Simulation summary

SiC [P3m1, #156]
functional: MACE-MPA-0 (machine-learned potential)
atomic volume: 10.6 Å³ per atom
experimental value: SiC (R3m): volume = 10.34 Å³/atom (diffraction)

Ca2BiTaO6 [P4/mmm, #123]
functional: SevenNet-0 (machine-learned potential)
atomic volume: 15.1 Å³ per atom

zincblende GaN
functional: DFT-LDA
calculated min. direct gap: 1.777 eV
experimental value: band gap = 3.3 eV (zincblende, extrapolated to 0 K)

AlN
functional: DFT (PBEsol)
single-crystal elastic constant C33: 355.6 GPa
single-crystal elastic constant C44: 111.7 GPa
Poisson's ratio from the Hill-averaged bulk and shear moduli: 0.253
HV (empirical estimate): 18.09 GPa
aggregate compressional wave velocity VP: 10.55 km/s
polycrystalline transverse sound velocity: 6.069 km/s
experimental value: C33 = 390 GPa (wurtzite, 300 K), C44 = 118 GPa, Poisson's ratio = 0.25 (ceramic, 298 K), microindentation hardness = 12 GPa (hexagonal), longitudinal speed of sound = 10.72 km/s (typical polycrystalline ceramic, density 3.23 g/cm3), transverse speed of sound = 6.27 km/s (ceramic, density 3.23 g/cm3)

Fe7Pd [Cmmm, #65], +2% uniaxial strain along [100]
functional: DFT (PBEsol)
magnetic moment: 2.20 μB per atom

Ge2SbGaTe5 [P3m1, #156], -1% biaxial strain in the (0001) plane
functional: vdW-DF-cx
electronic density of states near the Fermi level (within about 0.2 eV): 0.314 states/eV per atom

K3CrF7 [P4/mbm, #127], spins alternating (100) planes
functional: HSE06 hybrid DFT
calculated bandgap energy: 2.25 eV

ordered In0.75Ga0.25N [P63mc, #186], +2% biaxial strain in the (10-10) plane, other dimensions held
functional: DFT-LDA
remark: doubtful
energy difference ΔE with respect to the unstrained lattice: 11.66 meV atom⁻¹

Nb2VN3 [C2/m, #12]
functional: DFT (PBE)
electronic density of states near the Fermi level (within about 0.4 eV): 0.524 states/eV per atom

MnCl2 [C2/m, #12]
functional: HSE06 hybrid DFT
maximum atom-resolved spin moment: 4.480 μB

CsCl-type HfPt
functional: rSCAN
atomic volume: 18.1 Å³ per atom
experimental value: volume = 16.85 Å³/atom (diffraction)

ScTaFe4 [P63mc, #186]
functional: PET-OMat-S (machine-learned potential)
remark: without LO-TO splitting
ω_max(Γ): 336 cm-1